[PBEsol+SOC] tetragonal intermetallic PrAgAl3 [I4mm]: density of states N(E) averaged over approximately E_F ± 0.2 eV = 1.788 states/eV per atom, largest on-site spin moment = 1.939 Bohr magnetons, magnitude of the largest atomic orbital magnetic moment = 1.573 Bohr magnetons
[vdW-DF3-opt1] cubic intermetallic YAgCuPb [F-43m]: frequency of the lowest Γ-point optical mode (negative values denote imaginary frequencies) = 94.04 cm⁻¹
[PBEsol+U] trigonal LaMnO6Sb [P312], -2% (0001) biaxial strain: largest on-site spin moment = 2.999 Bohr magnetons
[r2SCAN+D3(BJ)] O1-NiO2 [P-3m1], +1.6% [1-100] uniaxial strain: computed energy gap = 1.23 eV
[HSE] hexagonal Sc5Ge3 (scandium germanide) [P6_3/mcm], (0001) biaxial strain, ε_∥ = +3%, ε_⊥ = 0: computed energy gap = 0.00 eV
[r²SCAN] cubic intermetallic WCo3 [Pm-3n]: C44 = 71.94 GPa, largest on-site spin moment = 1.165 Bohr magnetons, isotropic Poisson ratio (VRH) = 0.360, longitudinal wave velocity of the polycrystalline aggregate = 5.444 km/s, v_t (polycrystal) = 2.546 km/s, elastic Debye temperature θ_D = 374.4 K
[GW (G₀W₀@r2SCAN)] orthorhombic HfZr2TiO8 (hafnium zirconium titanium oxide) [C222], +3% (010) biaxial strain: computed minimum direct energy gap = 4.534 eV
[HSE] BaSrZnBi2 [Cmc21], on the lattice of BaCaZnBi2: computed minimum direct energy gap = 0.518 eV
[GGA-PBEsol] Pb2CdSnS4 [R-3m]: volume per atom = 23.6 Å³ per atom
[N12] rhombohedral Al4As3Sb [R3m]: reciprocal of the direction-averaged inverse hole effective mass = 0.258 mₑ
[HSE] tetragonal intermetallic Y3Fe2Au [P4/mmm] (remark: doubtful): volume per atom = 23.0 Å³ per atom
[HSE] trigonal LaIrNbO6 (lanthanum iridium niobium oxide) [P-31c]: computed energy gap = 1.42 eV
[rVV10] monoclinic C5H4N2O2 [P2_1/m], at a pressure of 1 GPa: volume per atom = 9.1 Å³ per atom [measured: C5H4N2O2 (P21/m) at ambient pressure: volume 10.17 Å³/atom (293 K, diffraction)]
[RPA@r2SCAN] hexagonal RbBeAs (rubidium beryllium arsenide) [P6_3/mmc]: formation energy per atom = -0.51 eV per atom
[GGA-PBEsol] orthorhombic Cu2ZnHfS4 (copper zinc hafnium sulfide) [Pmn2_1]: volume per atom = 19.3 Å³ per atom
[SCAN+rVV10] triclinic C8H12N4 [P-1] (remark: doubtful): reciprocal of the direction-averaged inverse hole effective mass = 8.358 mₑ